DFT results

orthorhombic SnSi3Ge4 in #25, -1% equibiaxial strain in (001); PBE; unit-cell edge length a: 4.023 Å; b: 8.064 Å; unit-cell parameter c: 5.790 Å; density ρ: 4.362 g/cm3; ⟨d_NN⟩: 2.446 Å; min. Sn–1NN distance: 2.604 Å
Ge2N2O in Cmc21, +1% biaxial strain in the (001) plane; PBEsol; unit-cell edge length a: 9.439 Å; b: 5.843 Å; unit-cell parameter c: 5.118 Å; density ρ: 4.454 g/cm3; ⟨d_NN⟩: 1.794 Å; min. O–1NN distance: 1.771 Å [experiment: Ge2N2O (Cmc21): a = 9.312, b = 5.755, c = 5.105 Å (diffraction, on the paper's own axes)]
orthorhombic IrNi2Au in #47; PBE; unit-cell edge length a: 2.734 Å; b: 3.569 Å; unit-cell parameter c: 5.581 Å; density ρ: 15.45 g/cm3; ⟨d_NN⟩: 2.577 Å; min. Ir–1NN distance: 2.573 Å
rhombohedral PtPd4 in #166, uniaxial strain ε = -1% along [0001]; PBEsol; unit-cell edge length a: 2.752 Å; unit-cell parameter c: 33.35 Å; density ρ: 14.13 g/cm3; ⟨d_NN⟩: 2.727 Å; min. Pd–1NN distance: 2.722 Å; longest Pd–X distance (X = first-shell neighbor): 2.752 Å